First-principles data

| Compound | Symmetry | System | Method | Remark | Result | experiment |
|---|---|---|---|---|---|---|
| trigonal LiScTe₂ | P3̄m1 | - | DFT-PBEsol | - | Debye characteristic temperature from elastic data 261.0 K | - |
| rocksalt NZr | Fm3̄m | -3% equibiaxial strain in (111) | DFT-r2SCAN | - | phonon resistivity ρph perpendicular to c at T = 300 K 12.96 μΩ-cm; phonon-limited electrical resistivity ρc at 300 K 13.83 μΩ-cm; λe-ph 0.775; electron mean free path λ (300 K) 5.533 nm | unstrained NZr (Fm-3m): resistivity 21.1 μΩ cm (298 K), resistivity 14 μΩ cm (ceramic, 293 K, sintered body), electron–phonon coupling constant 0.6266 (by McMillan's formula) |
| AlB2-type VB2 | P6/mmm | - | DFT-PBEsol | without LO-TO splitting | highest-frequency Γ mode without LO–TO splitting 944 1/cm | - |
| Rb2KNbO4 | I-42m | - | SevenNet-l3i5+D3(BJ) (machine-learned potential) | - | bulk elastic modulus 35 GPa | - |